[r²SCAN+U+rVV10] spinel manganous ferrite (Fd-3m): calculated bandgap = 0.99 eV [observed: MnFe2O4 (Fd-3m): optical gap = 1.5 eV (nanostructure, 6 nm, diffuse reflectance)]
[r2SCAN meta-GGA] AgSbN2 (I-42d): shear modulus G = 28 GPa, Young's modulus of elasticity = 79 GPa
[r2SCAN meta-GGA] Ag2CdSiSe2S2 (100) surface (C2) (remark: on (100), next to Ag and S): r2SCAN H2(g) dissociative chemisorption barrier = 1.484 eV, r²SCAN co-adsorption energy of adjacent H2 fragments = 1.38 eV, E_TS for H2 dissociation in r2SCAN = 1.48 eV
[r2SCAN meta-GGA] Ta3W4 (I4/mmm): net magnetization = 0.00 Bohr magnetons per atom
[r²SCAN+U] ZnNi2O4 (I41/a): ΔH_f = -1.22 eV atom⁻¹
[r²SCAN+rVV10] Sc4Al2O (I4/mmm): shear modulus G = 37 GPa, Young's modulus of elasticity = 98 GPa
[GW (G₀W₀@r²SCAN)] ordered Cd0.5Zn0.5Te (I-42d), start: r²SCAN: calculated bandgap = 2.08 eV
[r²SCAN+rVV10] RbAuI3 (C2/m): atomic volume = 39.7 Å^3/atom [observed: volume = 40.85 Å³/atom (295 K, diffraction)]
[r2SCAN meta-GGA] B2 IrAl (110) surface: work function = 5.11 eV
[the study of a defect in HSE06 (with r²SCAN+rVV10's lattice and size correction)] CdI2-type hafnium(IV) sulfide, substitutional vanadium on the hafnium site: HSE06 defect acceptor level above the VBM = 0.43 eV, ionisation energy of the defect's deepest level with respect to the nearer band edge (HSE06) = 0.43 eV
[HSE06 hybrid DFT] SnGeO4 (Cmmm), neutral O vacancy: vacancy-induced Δμ_tot = 0.00 μB
[r2SCAN meta-GGA] Ti4GaC2 (R-3m): incompressibility = 141 GPa